Computed values

At the PET-OMATPES (a learned potential that was trained on r²SCAN), at its own relaxed structure and not DFT's level, FeB-type YPt (Pnma) shows a volume of 22 Å^3/atom. According to vdW-DF2, rock-salt ZrN (Fm-3m) has a volume of 13 Å^3/atom. As measured, ZrN (Fm-3m) has a volume of 11.99 Å³/atom (diffraction). According to MS2, Cs2ZnGe3Se8 (P212121) has a volume of 32 Å^3/atom. Measurements on it find a volume of 30.14 Å³/atom (293 K, diffraction). According to optB88-vdW, clathrate-I Ba4Cu3Ge20 has a volume of 23 Å^3/atom. Experiment gives it a volume of 22.53 Å³/atom (diffraction). According to AM05, rock-salt barium telluride has a volume of 43 Å^3/atom. As measured, it has a volume of 42.62 Å³/atom (diffraction). At the r²SCANh level, Se5SnSr2 (No. 18) shows a volume of 28 Å^3/atom. In the lab, it shows a volume of 26.99 Å³/atom (293 K, diffraction). According to vdW-DF2, EuMnO3 (Pnma) has a volume of 12 Å^3/atom. Experiment gives it a volume of 11.67 Å³/atom (diffraction). At the PBEsol level, samarium chromite (No. 62) shows a volume of 11 Å^3/atom. Experiment gives SmCrO3 (Pm-3m) a volume of 11.50 Å³/atom (diffraction). At the vdW-DF3-opt2 level, CdI6Tl4 (No. 128) shows a volume of 36 Å^3/atom. When it is measured, the volume is 37.19 Å³/atom (293 K, diffraction). According to rev-vdW-DF2, alpha-yttrium trialuminide has a volume of 20 Å^3/atom. At the BEEF-vdW level, chromium(II) chloride (No. 58) shows a volume of 26 Å^3/atom. Measurements on it find a volume of 23.00 Å³/atom (diffraction). At the r²SCAN+D4 level, GeK4P4S12 (No. 15) shows a volume of 26 Å^3/atom. When GeK4P4S12 (C2/c) is measured, the volume is 25.91 Å³/atom (293 K, diffraction).